Compound & Space group & experimental value & Theory & Result \\
\hline
CsCl-type AgLa & - & C44 = 20.9 GPa (270 K, elastic constant measurement), Debye temperature = 125 K (cubic, calorimetric) & GGA-PBE & C44 21.72 GPa; Voigt-Reuss-Hill Poisson ratio ν_VRH 0.377; isotropic aggregate V_P 3.071 km/s; polycrystalline transverse sound velocity 1.365 km/s; Debye temperature from elastic constants 150.8 K \\
VSnS4 & P3m1 & - & MACE-MPA-0+D3(BJ) (machine-learned potential) & C44 5.44 GPa \\
K3BrI2 & P4/mmm & - & PET-OMAD-S (machine-learned potential) & C44 2.85 GPa \\
SnSi2Ge3 & P3m1 & - & r²SCAN & C44 45.50 GPa; Voigt-Reuss-Hill Poisson ratio ν_VRH 0.210; empirical-model Hv 7.750 GPa; isotropic aggregate V_P 5.516 km/s; polycrystalline transverse sound velocity 3.342 km/s; Debye temperature from elastic constants 383.1 K \\